DFT results

Calculations on simple cubic elemental tin with r2SCAN yield a cell volume per atom of 28.4 Å³/atom. Measurements on Sn (I41/amd) find a volume of 27.05 Å³/atom (diffraction). Calculations on HfSeTe (P3m1) with LDA yield a cell volume per atom of 25.5 Å³/atom. Calculations on W2MoO9 (P-3m1) (+2.4% biaxial strain in the (0001) plane) with MACE-MPA-0 (machine-learned potential) yield a cell volume per atom of 14.6 Å³/atom. Calculations on MgZn3O4 (Cc) ((001) biaxial strain, ε = -1%) with PET-OMat-S (machine-learned potential) yield a cell volume per atom of 12.2 Å³/atom. With PBE, we obtain for Ti2TaPd3Ge3 (Amm2) a cell volume per atom of 15.9 Å³/atom. With GFN1-xTB (tight binding), we obtain for GaAlP2 (P-4m2) (+1.5% biaxial strain in the (001) plane) a cell volume per atom of 22.3 Å³/atom. Calculations on RbNaPb2Cl6 (P4/mmm) with PBE+D3 yield a cell volume per atom of 37.1 Å³/atom. With SevenNet-0 (machine-learned potential), we obtain for Sn3GeSi2N8 (Pm) a cell volume per atom of 14.1 Å³/atom. With PET-OMat-S (machine-learned potential), we obtain for rock salt lanthanum monoantimonide (Fm-3m) ((001) biaxial strain, ε = +1%) a cell volume per atom of 35.7 Å³/atom. Measurements on unstrained LaSb (Fm-3m) find a volume of 34.35 Å³/atom (diffraction). With PBEsol, we obtain for β-trisilicon tetranitride (P6_3/m) (uniaxial strain ∥ [0001]: +0.75%) a cell volume per atom of 10.5 Å³/atom. Measurements on unstrained Si3N4 (P63/m) find a volume of 10.39 Å³/atom (150 K, diffraction). With PBEsol, we obtain for hexagonal moly disilicide ((0001) biaxial strain, ε = +3%) a cell volume per atom of 13.9 Å³/atom. Measurements on unstrained MoSi2 (I4/mmm) find a volume of 13.42 Å³/atom (diffraction). Calculations on Li2AsBiO6 (R3) with AM05 yield a cell volume per atom of 11.4 Å³/atom. With PBE, we obtain for Hf3ZrO8 (Amm2) a cell volume per atom of 11.4 Å³/atom. Calculations on Ga5AlP6 (Cm) ((001) biaxial strain, ε = +1.5%) with GFN1-xTB (tight binding) yield a cell volume per atom of 22.7 Å³/atom. With PET-MAD-S 1.6 (machine-learned potential), we obtain for RuNiAl2 (P4/mmm) ((110) biaxial strain, ε = +1%) a cell volume per atom of 12.8 Å³/atom. Calculations on Mo2SeTe3 (Pm) ((001) biaxial strain, ε = +1%) with r2SCAN+D3(BJ) yield a cell volume per atom of 24.6 Å³/atom.